Simulation summary

- AuCoK₂O₄ [#38], (010) slab, film thickness 11.1 Å: HSE06 largest local magnetic moment (spin contribution) 1.747 Bohr magnetons
- barium cobaltite [#63]: HSE06 largest local magnetic moment (spin contribution) 2.142 Bohr magnetons; vs measured: BaCoO3 (hexagonal, chains of face-sharing CoO6 octahedra, P63/mmc): ordered moment = 0.53 μB (for Co, neutron powder diffraction)
- O₄TiV [#29]: r²SCAN largest local magnetic moment (spin contribution) 0.839 Bohr magnetons
- NaPrTiO4 [P4/nmm], (100) surface, 3.7 Å film: r2SCAN+SOC largest local magnetic moment (spin contribution) 1.808 Bohr magnetons, maximum absolute m_orb over all atomic sites 0.360 Bohr magnetons
- GeLa₂NiO₆ [#12]: LDA (remark: not the ground state) largest local magnetic moment (spin contribution) 1.513 Bohr magnetons
- Cr₉LiSi₁₇ [#5]: PBEsol (remark: doubtful) largest local magnetic moment (spin contribution) 0.050 Bohr magnetons
- Ba3Tm2O5Cl2 [I4/mmm]: r²SCAN largest local magnetic moment (spin contribution) 1.875 Bohr magnetons
- FeK₂O₄Tl [#82]: LDA+U (remark: not the ground state) largest local magnetic moment (spin contribution) 4.086 Bohr magnetons
- CdFr₂Se₂ [#72], neutral Cd vacancy, simulation box of 30 atoms: DD-PBE0 (remark: doubtful: differences from other cells or methods may come from unequal k-meshes, smearings or other settings) largest local magnetic moment (spin contribution) 0.315 Bohr magnetons
- FePd3Cu [Cmcm], (100) surface, 7.8 Å film: r²SCAN largest local magnetic moment (spin contribution) 3.596 Bohr magnetons
- calcium tungstate [#15], Lu substituting for Ca, on 1 of 4 sublattice sites: BEEF-vdW (remark: doubtful: differences from other cells or methods may come from unequal k-meshes, smearings or other settings) largest local magnetic moment (spin contribution) 0.329 Bohr magnetons
- F₆FeFr₃ [#225], (110) slab, film thickness 13.5 Å: r2SCAN+rVV10 largest local magnetic moment (spin contribution) 4.167 Bohr magnetons
- K₂O₄Rb₂Rh [#12]: LDA largest local magnetic moment (spin contribution) 1.506 Bohr magnetons
- Br₄FeLi₂ [#65]: r²SCAN largest local magnetic moment (spin contribution) 3.626 Bohr magnetons
- CoRh₂Ti₂Zr [#107]: HSE12 (remark: doubtful) largest local magnetic moment (spin contribution) 1.827 Bohr magnetons
- FeLa₂MgS₆ [#148]: HSE06 largest local magnetic moment (spin contribution) 2.371 Bohr magnetons